Measurements on GaN (F-43m) find a highest zone-centre phonon of 552 cm⁻¹. PBE predicts that zinc-blende gallium nitride in F-43m (remark: without LO-TO splitting) has a highest Γ-point phonon frequency of 513 cm⁻¹. LAK gives ZrTi3NbN5 in I4mm ((001)-plane biaxial strain: -1.2%) a computed band gap of 0.00 eV. HSE06@PBE gives SnSiO4 in P21 (+3.6% axial strain in the [100] direction) a computed direct gap E_g,dir of 4.457 eV. PET-OMAD-S (machine-learned potential) gives CdZn4SSe4 in R3m (-1.5% axial strain in the [0001] direction) a strain-induced change in total energy of 1.533 meV per atom and a uniaxial stress (tension positive) of -1.423 GPa.